compound & space group & system & experiment & theory & remark & result \\
\hline
cubic ZrSiO$_{4}$ & F$\bar{4}$3m, no. 216 & - & ZrSiO4 (I41/amd): volume 10.95 Å³/atom (diffraction) & DFT-PBE & doubtful & V/N 23.8 Å³/atom \\
hexagonal Sr$_{2}$H$_{3}$NO$_{6}$ & P$\bar{6}$2m, no. 189 & - & - & DFT-PBEsol & - & formation energy per atom -1.68 eV per atom \\
m-Li$_{2}$ZrO$_{3}$ & - & (001)-plane biaxial strain: +1% & - & DFT-PBE & doubtful & hole effective mass (harmonic mean over directions) 1.505 m_e \\
gamma-Fe & - & - & Fe (Im-3m): transverse speed of sound 3.178 km/s (298 K, quasi-isotropic); Fe (phase not stated): Debye temperature 453 K (calorimetric, average over temperature range) & DFT-PBE & not the ground state & polycrystalline transverse sound velocity 4.002 km s⁻¹; Debye temperature (elastic) 601.8 K \\